First-principles data

cubic BAs in F-43m by DFT-LDA → volume 13.4 A^3/atom [experiment: volume = 13.63 Å³/atom (diffraction)]
InGa3Se4 in P3m1, on the lattice of InGa3S4 by RPBE+D3 → calculated lowest direct band-gap energy E<sub>dir</sub> 1.424 eV
Hf<sub>3</sub>SnPb<sub>2</sub>O<sub>9</sub> in P4/mmm by GGA-PBE (remark: doubtful) → conduction-band effective mass 0.27 m0
GaCsO<sub>2</sub> in Fd-3m, 5 GPa by PET-MAD-S 1.6 (machine-learned potential) → volume 17.7 A^3/atom
SbO2 in I41/amd by SevenNet-l3i5 (machine-learned potential) → ΔE (vs. C2/c phase) 179.0 meV/atom
AlBP<sub>2</sub> in Pm, under uniaxial strain of +1% in the [001] direction by GGA-PBE → a 6.195 angstrom, unit-cell parameter b 3.523 angstrom, unit-cell parameter c 8.936 angstrom, density 2.548 g/cm^3, average nearest-neighbor distance 2.092 angstrom, shortest B nearest-neighbour distance 1.974 angstrom
In8TeSSe6 in No. 160, -1% biaxial strain in the (0001) plane by PBEsol+D3(BJ) → harmonic mean of the directional hole effective masses 0.148 m0
monoclinic HfO2 in P21/c, +3.6% shear strain between [001] and [010] by GGA-PBE → calculated band gap 4.05 eV [experiment: unstrained HfO2 (monoclinic, P21/c): band gap = 6.0 eV (approximate)]